First-principles data

SnGeSSe [R3m, #160], biaxial ε_∥ = +3%, (0001) plane by MS0 -> volume 24 Å³/atom
Ti₆Nb₃Ni₂Pd [Cmmm, #65] by optB88-vdW (remark: doubtful: it includes the strain energy of another functional's geometry) -> energy of formation -0.2 eV/atom
ScCo2Al [Fm-3m] by DFT (PBEsol) -> volume 13 Å³/atom
Heusler MgNi₂In by DFT-LDA -> calculated band gap 0.0 eV
Zr₃NbZn₂ [P4/mmm, #123] by DFT-LDA (remark: doubtful: it includes the strain energy of another functional's geometry) -> energy of formation -0.1 eV/atom
In₂Al₃P₂Sb₃ [R3m, #160] by DFT (PBEsol) -> lowest optical phonon at the zone centre (negative if imaginary) 28.83 cm⁻¹
Ru₃Si [P4/mmm, #123] by DFT (PBEsol) -> energy of formation -0.3 eV/atom
Ti₆PdPt [Pm-3, #200], biaxial ε_∥ = +0.75%, (110) plane by PET-OMat-S (machine-learned potential) -> volume 16 Å³/atom
Cd₇Se₅Te₂ [R-3m, #166] by DFT (PBEsol) -> lowest optical phonon at the zone centre (negative if imaginary) 27.87 cm⁻¹
Au2Tl2I3Br5 [P1], +3% biaxial strain in the (001) plane by r²SCAN+rVV10 (remark: without LO-TO splitting) -> top optical phonon 238 cm-1
TeO₂ [Fdd2, #43], biaxial ε_∥ = +3%, (001) plane by DFT (PBEsol) -> lowest optical phonon at the zone centre (negative if imaginary) 132.1 cm⁻¹, mean electronic relative permittivity 5.078, long-wavelength refractive index (mean over directions) 2.253; vs lab value: unstrained TeO2 (alpha, tetragonal paratellurite, P41212): electronic permittivity = 5.38 (single crystal, along c, 300 K, FT-IR reflectance); unstrained TeO2 (phase not stated): refractive index = 2.26 (single crystal, at 630 nm, anomalous Bragg diffraction geometry)
KLi2AsBr6 [R-3] by r2SCAN meta-GGA -> static permittivity 12
KNa₂Au₃C₆ [C2/m, #12] by PET-OMAD-S (machine-learned potential) -> bulk modulus 45 GPa
Al5P3Sb2 [R3m] by r2SCAN meta-GGA (remark: without LO-TO splitting) -> top optical phonon 456 cm-1
MgTe [P4₂/mnm, #136] by DFT-LDA (remark: without LO-TO splitting) -> top optical phonon 282 cm-1
vacancy-ordered double perovskite Cs2HfBr6 [Fm-3m] by TM -> energy of formation -1.9 eV/atom; vs lab value: formation enthalpy = -1793 kJ/mol (298 K)
Mg₂PdPtH₈ [C2/m, #12] by r2SCAN meta-GGA -> density 5.330 g/cm³, mean distance to the nearest neighbour 1.692 Å, lattice constant a 8.761 Å, lattice constant b 4.555 Å, lattice constant c 5.975 Å, β of the conventional cell 110.6 °
SnSi₃ [Cm, #8] by HSE06 hybrid DFT (remark: without LO-TO splitting) -> top optical phonon 499 cm-1
CuAl₃ [C2/m, #12] by HSE06 hybrid DFT -> calculated band gap 0.0 eV
Mg₃PCl₃ [Pm, #6] by DFT (PBEsol) -> energy of formation -1.3 eV/atom
Rb₂AuF₅ [P4/mmm, #123] by DFT (PBEsol) -> lowest optical phonon at the zone centre (negative if imaginary) -44.78 cm⁻¹
Zn₃MoN₄ [I-42m, #121] by PET-OMat-S (machine-learned potential) -> elastic constant C44 81.48 GPa, Poisson's ratio (Hill average) 0.303, longitudinal speed of sound in a polycrystal 6.126 km/s, transverse speed of sound in a polycrystal 3.259 km/s, elastic Debye temperature 468.0 K
YPdSi₂ [R-3m, #166] by r2SCAN meta-GGA -> volume 18 Å³/atom
HfTi3Zn2 [P4mm] by PET-OMat-S (machine-learned potential) (remark: without LO-TO splitting) -> top optical phonon 270 cm-1